{"formula": "tetragonal BaMgBeAl2N4", "sg": "#87", "xc": "PBEsol ΔSCF, scaled to measurement", "estimated position of the lowest-energy 4f–5d absorption of trivalent cerium [eV]": 2.05}
{"formula": "orthorhombic GeSeCl2", "sg": "#33", "xc": "HSE06 hybrid DFT", "total magnetic moment per atom [μB/atom]": 0.00}